First-principles data

According to MACE-MPA-0 (machine-learned potential), LaYSc2O6 (P-3m1) (-1% biaxial strain in the (0001) plane) has a cell volume per atom of 14.4 Å3/atom.
According to PBEsol, aluminium tantalate (C2/m) (-2.25% uniaxial strain along [010]) has a cell volume per atom of 11.7 Å3/atom. Experiment gives unstrained AlTaO4 (C2/m) a volume of 11.73 Å³/atom (diffraction).
According to Stillinger-Weber (force field), Zn3Cd2SeTe4 (R3m) (-1.6% uniaxial strain along [1-100]) has a cell volume per atom of 29.1 Å3/atom.
At the Tersoff (force field) level, GeSi3 (P2/m) (-0.5% uniaxial strain along [100]) shows a cell volume per atom of 20.6 Å3/atom.